Calculated properties

- tantalum disulphide (R-3m, #166), uniaxially strained by -1.6% along [1-100]: r2SCAN+D3(BJ) V/N 19.5 A^3/atom [observed: unstrained TaS2 (Fmm2): volume 35.06 Å³/atom (diffraction)]
- Ti3BC3 (P4/mmm, #123): GGA-PBEsol V/N 9.7 A^3/atom
- PtAu (R-3m): MACE-MPA-0 (machine-learned potential) V/N 16.7 A^3/atom
- NiGeN2 (P63/mmc, #194): HSE V/N 10.1 A^3/atom
- PdAu3 (Pmm2): r²SCAN V/N 16.9 A^3/atom
- Ca2PdAgP2 (P-6m2, #187): GGA-PBEsol V/N 19.8 A^3/atom
- MgS (F-43m): r²SCAN V/N 22.6 A^3/atom [observed: MgS (Fm-3m): volume 17.61 Å³/atom (diffraction)]
- Zr4TiGa (P4/mmm, #123): r²SCAN V/N 20.9 A^3/atom